Computed values

## rhombohedral BaTiO3 (R3m)
rigid-ion Morse (force field) results
remark: doubtful
atomic volume: 12.8 Å³/atom
lab value: volume = 12.84 Å³/atom (diffraction)

## BeBrCl (Ima2)
PBE+D3(BJ) results
atomic volume: 24.4 Å³/atom

## HfZr2N3 (P-3m1, #164)
DFT (PBE) results
cell parameter a: 3.233 Å
c-axis length: 15.89 Å

## ordered Mg0.5Zn0.5O (Pm, #6), point defect Sn_Mg (site 3 of 3), on 1 of 6 sublattice sites
HSE06@PBE results
theoretical max. energy gap near EF: 1.492 eV
theoretical ε(lowest unoccupied) − ε(highest occupied): 1.492 eV
lab value: Mg0.5Zn0.5O (alloy): band gap = 4.5 eV (film, metastable solid solution)